Computed values

Formula & Symmetry & Case & experimental value & Theory & Remark & Calculated lowest direct bandgap [eV] \\
\hline
4H-GaSe & - & - & GaSe (P63mc): band gap 3.0 eV (film, 2 layers, 77 K, scanning tunnelling spectroscopy) & r²SCAN+D3(BJ) & - & 1.267 \\
B1 PbSe & - & (001) surface plane, film thickness 6.1 Å & bulk PbSe (rocksalt, Fm-3m): smallest direct gap 0.29 eV (300 K) & HSE06@PBE & - & 1.596 \\
CsGaS$_2$-mC16 & - & (001) surface plane, film thickness 5.5 Å & - & PBE+D3(BJ) & - & 2.783 \\
tetragonal YScN$_2$ & No. 123 & (110) surface plane, film thickness 14.2 Å & - & revPBE & doubtful: the gap is so narrow that the bands may be crossed or inverted & 0.136 \\
alpha-GeSe & Pnma & sheet, 3 layers & GeSe (Pnma): smallest direct gap 1.52 eV (nanostructure, 4 layers, diffuse reflectance) & PBE0@PBE & - & 2.049 \\
trigonal In$_3$GaN$_3$As & No. 156 & (11$\bar{2}$0) surface plane, film thickness 5.4 Å & - & HSE & - & 0.976 \\
monoclinic RuAs$_4$ & No. 14 & (010) surface plane, film thickness 10.2 Å & - & HSE & doubtful: the step to a band edge, which was taken from another method's bands, may not hold here & 0.833 \\
orthorhombic CdZn$_2$Se$_3$ & No. 44 & (010) surface plane, film thickness 6.2 Å & - & PBE0@PBE & - & 3.240 \\
trigonal SrAlSnH & No. 156 & - & - & HSE & - & 1.673 \\
monoclinic ordered GaP$_{0.4}$As$_{0.4}$Sb$_{0.2}$ & No. 8 & (010) surface plane, film thickness 4.0 Å & - & PBE0@PBE & - & 3.058 \\
monoclinic Pb$_2$Si$_3$C$_5$ & No. 5 & (100) surface plane, film thickness 7.5 Å & - & HSE06@PBE & - & 0.883 \\
trigonal MgHgZnS$_3$ & No. 156 & (11$\bar{2}$0) surface plane, film thickness 7.9 Å & - & revPBE & - & 1.975 \\
orthorhombic CaCdS$_2$O$_8$ & No. 38 & (010) surface plane, film thickness 10.4 Å & - & revPBE+D3(BJ) & - & 3.881 \\
BaCl2 & P-62m & (10-10) surface, 13.8 Å film & - & GGA-PBEsol & - & 4.634 \\
α-Ga2O3 & R-3c & - & smallest direct gap 5.3 eV (α (corundum)) & WC & - & 2.525 \\
zinc-blende BP & F-43m & (110) surface, 14.4 Å film & BP (F-43m): smallest direct gap 4.25 eV (film, photo- and electroreflectance) & GGA-PBE & - & 1.333 \\
rhombohedral HfSiC$_2$ & No. 160 & - & - & PBE0@PBE & - & 2.796 \\
tetragonal LiCuS & No. 131 & (101) surface plane, film thickness 12.7 Å & - & HSE06+D4 & - & 2.167 \\
α-quartz SiO2 & P3121 & (0001) surface, 12.7 Å film & bulk SiO2 (P42/mnm): optical gap 8.75 eV (single crystal, 290 K, optical absorption threshold) & r²SCAN & - & 4.425 \\
orthorhombic ordered Sn$_{0.5}$Si$_{0.5}$O$_2$ & No. 65 & (010) surface plane, film thickness 9.8 Å & - & GGA-PBE & - & 1.242 \\
rutile HfO2 & P42/mnm & (110) surface, 13.8 Å film & bulk HfO2 (monoclinic, P21/c): smallest direct gap 5.61 eV (powder, 300 K, diffuse reflectance) & GGA-PBE & - & 3.852 \\
cubic Ba$_2$YNbO$_6$ & No. 225 & - & band gap 3.8 eV (powder, diffuse reflectance) & HSE06@PBE & - & 4.910 \\
hexagonal NbSiC$_2$ & No. 186 & (10$\bar{1}$0) surface plane, film thickness 5.5 Å & - & GGA-PBEsol & - & 0.412 \\
rhombohedral ordered In$_{0.6}$Ga$_{0.2}$Al$_{0.2}$Sb & No. 160 & - & - & HSE & - & 0.275 \\